Calculated properties

crystal & space group & case & expt. & theory & result \\
\hline
Ga$_{2}$Ru$_{2}$Mo$_{2}$Nb$_{3}$ & I4/mmm, no. 139 & - & - & DFT (PBEsol) & ρ$_{calc}$ 9.79 g cm⁻³; E$_{hull}$ (compound itself excluded from the hull) 89 meV/atom; D(E$_{F}$) 0.57 per eV per atom \\
cubic indium zinc sulfide & - & - & density 4.74 g/cm³ (spinel, prepared at 40 kbar and 670 K, quenched); ZnIn2S4 (hexagonal, P63mc): band gap 2.4 eV (powder, UV-vis diffuse reflectance) & HSE06 hybrid DFT & calculated smallest direct band-gap energy E$_{g}$,dir 2.49 eV; ρ$_{calc}$ 4.66 g cm⁻³; E$_{hull}$ (compound itself excluded from the hull) 11 meV/atom \\
BiY$_{3}$Te$_{2}$ & Immm, no. 71 & spin-orbit: if heavy & - & the Boltzmann equation for a metal (r2SCAN, scaled by Ziman's formula, with PBEsol's spin-orbit correction) & Ziman resistivity ρ$_{e}$-ph at T = 77 K (r²SCAN plus SOC correction, if any) 7.41 μΩ-cm \\
RhBiSe & P2$_{1}$3, no. 198 & temperature: 600, carriers: electrons, doping: 19 & - & strained cells' stresses (r2SCAN+rVV10) & longitudinal modulus used as AMSET input 203 GPa \\
WHgSe$_{2}$ & P$\bar{6}$m2, no. 187 & carriers: electrons, per-atom: 0.05 & - & r2SCAN meta-GGA & SC transition temperature (r2SCAN, electron-doped, 0.05 e⁻/atom) 2.0 K; superconducting T$_{c}$ from an anisotropic r2SCAN calculation with 0.05 extra electrons/atom 2.7 K; EPC constant λ at an n-type doping level of 0.05 electrons/atom (r2SCAN) 0.56; α²F-weighted log-average phonon energy from r2SCAN with 0.05 excess electrons per atom 10.5 meV \\
NiCo$_{2}$Fe & P4/mmm, no. 123 & - & - & r2SCAN meta-GGA & ρ$_{calc}$ 8.81 g cm⁻³; E$_{hull}$ (compound itself excluded from the hull) 66 meV/atom; cohesive energy of the solid 4.75 eV atom⁻¹; D(E$_{F}$) 0.71 per eV per atom \\
Sc3Si5 & Fdd2 & - & - & r2SCAN meta-GGA & ⟨ε$_{2}$^inter⟩ (λ = 800–2500 nm) 34.9; mean absorption cross section per unit volume of a small sphere in water at wavelengths from 700 to 1350 nm 4.4 μm² per μm³; mean absorption cross section per unit volume of a small sphere in water at wavelengths from 400 to 700 nm 12.2 μm² per μm³ \\
Ba$_{4}$Ca$_{2}$Si$_{6}$O$_{12}$C$_{3}$N$_{8}$ & P$\bar{1}$, no. 2 & - & - & PBE0 & cell volume per atom 15.0 Å³ per atom \\